First-principles data

Crystal; Space group; Case; expt.; Method; Result
rhombohedral SnZnMgGeO6; R3; Al substituting for Zn, 1 in 4; -; DFT-PBEsol; "cell parameter a 5.159 Å; lattice parameter c 13.80 Å; avg. dopant–NN distance (3 neighbors) 1.882 Å; per-atom volume change ΔV/V_0 -0.326 %"
rhombohedral ordered In1.5Al0.5O3; R3; Si substituting for Al, 1 in 4; -; DFT-PBE; "cell parameter a 5.400 Å; lattice parameter c 14.26 Å; avg. dopant–NN distance (6 neighbors) 1.858 Å; per-atom volume change ΔV/V_0 0.303 %"
tetragonal Na2KSbS4; I-42m; -; -; DFT-PBEsol; "cell parameter a 7.116 Å; lattice parameter c 7.681 Å; ρ_calc 2.861 g/cm3; mean nearest-neighbour distance 2.597 Å; smallest interatomic separation 2.359 Å"
pyrite-type rhodium diselenide; Pa-3; -; a = 5.982 Å (diffraction), density 8.03 g/cm³ (pyrite, powder, experimental density); DFT-PBE; "cell parameter a 6.082 Å; ρ_calc 7.700 g/cm3; mean nearest-neighbour distance 2.526 Å; smallest interatomic separation 2.526 Å"
monoclinic ordered HfSe1.25Te0.75; Cm; P substituting for Se (site 3 of 5), 20% P; -; PBE+D3(BJ); "cell parameter a 25.21 Å; b lattice parameter 3.737 Å; lattice parameter c 6.509 Å; avg. dopant–NN distance (3 neighbors) 2.566 Å; per-atom volume change ΔV/V_0 -3.761 %"
2H-PbI2; P-3m1; under -0.75% of biaxial strain in the (0001) plane; unstrained PbI2 (2H, P-3m1): a = 4.558, c = 6.986 Å; PBE+D3(BJ); "cell parameter a 4.524 Å; lattice parameter c 7.027 Å"
tetragonal ordered InAs0.5Sb0.5; P-4m2; -; -; DFT (r2SCAN); "cell parameter a 4.480 Å; lattice parameter c 6.337 Å"
Al3Au; Pm-3m; -; -; DFT-PBE; "cell parameter a 4.051 Å; ρ_calc 6.941 g/cm3; mean nearest-neighbour distance 2.865 Å; mean bond length at the Au site for 12-fold coordination 2.865 Å"
theta-aluminum oxide; C2/m; -; a = 11.854, b = 2.904, c = 5.622 Å (neutron powder diffraction, on the paper's own axes); DFT-PBE; "cell parameter a 11.94 Å; b lattice parameter 2.941 Å; lattice parameter c 5.671 Å; angle β between the conventional lattice vectors a and c 104.0 degrees"
CrB-type niobium monoboride; -; N substituting for B, 1 in 14; -; DFT-PBEsol; "cell parameter a 3.243 Å; b lattice parameter 8.877 Å; lattice parameter c 3.144 Å; avg. dopant–NN distance (2 neighbors) 2.061 Å; per-atom volume change ΔV/V_0 0.783 %"
Ba2ZrSnO6; P4/mmm; N substituting for O (next to 2 Zr), 1 in 24; -; DFT-PBEsol; "cell parameter a 4.184 Å; lattice parameter c 8.292 Å; avg. dopant–NN distance (2 neighbors) 2.134 Å; per-atom volume change ΔV/V_0 0.599 %"
tetragonal Co6WTa; P4/mmm; Nb substituting for W, 1 in 4; -; DFT (r2SCAN); "cell parameter a 3.585 Å; lattice parameter c 7.174 Å; avg. dopant–NN distance (12 neighbors) 2.541 Å; per-atom volume change ΔV/V_0 0.410 %"
zinc-blende magnesium selenide; -; Al substituting for Mg, 3.7% Al; -; DFT-PBEsol; "cell parameter a 5.933 Å; avg. dopant–NN distance (4 neighbors) 2.453 Å; per-atom volume change ΔV/V_0 -0.141 %"
rhombohedral ordered Hf0.5Zr0.5N; R-3m; Pb substituting for Zr, 1 in 7; -; DFT (r2SCAN); "cell parameter a 3.238 Å; lattice parameter c 16.11 Å; avg. dopant–NN distance (6 neighbors) 2.485 Å; per-atom volume change ΔV/V_0 3.326 %"
monoclinic ordered GaP0.25As0.75; Cm; Si substituting for Ga (site 2 of 4), 12.5% Si; -; DFT-PBE; "cell parameter a 13.34 Å; b lattice parameter 4.032 Å; lattice parameter c 6.987 Å; avg. dopant–NN distance (4 neighbors) 2.432 Å; per-atom volume change ΔV/V_0 0.722 %"
tetragonal CuBiSeO; P4/nmm; -; a = 3.921, c = 8.913 Å (298 K); DFT (LDA); "cell parameter a 3.866 Å; lattice parameter c 8.816 Å"
rhombohedral ordered Hf0.5Ti0.5C; R-3m; B substituting for C, 1 in 14; -; DFT (r2SCAN); "cell parameter a 3.192 Å; lattice parameter c 15.54 Å; avg. dopant–NN distance (6 neighbors) 2.298 Å; per-atom volume change ΔV/V_0 0.784 %"
trigonal ordered Cd0.5Hg0.5Te; P3m1; Au substituting for Hg, 1 in 9; -; DFT (r2SCAN); "cell parameter a 4.620 Å; lattice parameter c 7.587 Å; avg. dopant–NN distance (4 neighbors) 2.730 Å; per-atom volume change ΔV/V_0 -1.099 %"
tetragonal CoFeLi2P2; P-4m2; Ni substituting for Li, 1 in 8; -; DFT-PBE; "cell parameter a 3.646 Å; lattice parameter c 5.743 Å; avg. dopant–NN distance (9 neighbors) 2.677 Å; per-atom volume change ΔV/V_0 -3.031 %"
tetragonal ordered Sr0.5Ba0.5H2; P4/mmm; -; -; DFT-PBE; "cell parameter a 4.297 Å; lattice parameter c 6.142 Å"
LaYNb2O8; C2; Hf substituting for Nb (site 2 of 2), 1 in 4; -; DFT-PBEsol; "cell parameter a 7.123 Å; b lattice parameter 11.11 Å; lattice parameter c 5.128 Å; avg. dopant–NN distance (4 neighbors) 2.003 Å; per-atom volume change ΔV/V_0 0.446 %"
rhombohedral Co3GeSnS2; R-3m; -; -; DFT-PBEsol; "cell parameter a 5.115 Å; lattice parameter c 12.98 Å"
Li2SrGeS4; I-42m; Cl substituting for S, under +0.8% of biaxial strain in the (001) plane, 6.25% Cl; -; DFT (LDA); "cell parameter a 6.505 Å; lattice parameter c 7.547 Å; avg. dopant–NN distance (3 neighbors) 2.509 Å; per-atom volume change ΔV/V_0 0.451 %"
rhombohedral ordered HgSe0.5Te0.5; R3m; Cu substituting for Hg (next to 3 Se and 1 Te), 1 in 14; -; DFT (r2SCAN); "cell parameter a 4.456 Å; lattice parameter c 22.05 Å; avg. dopant–NN distance (4 neighbors) 2.482 Å; per-atom volume change ΔV/V_0 -3.093 %"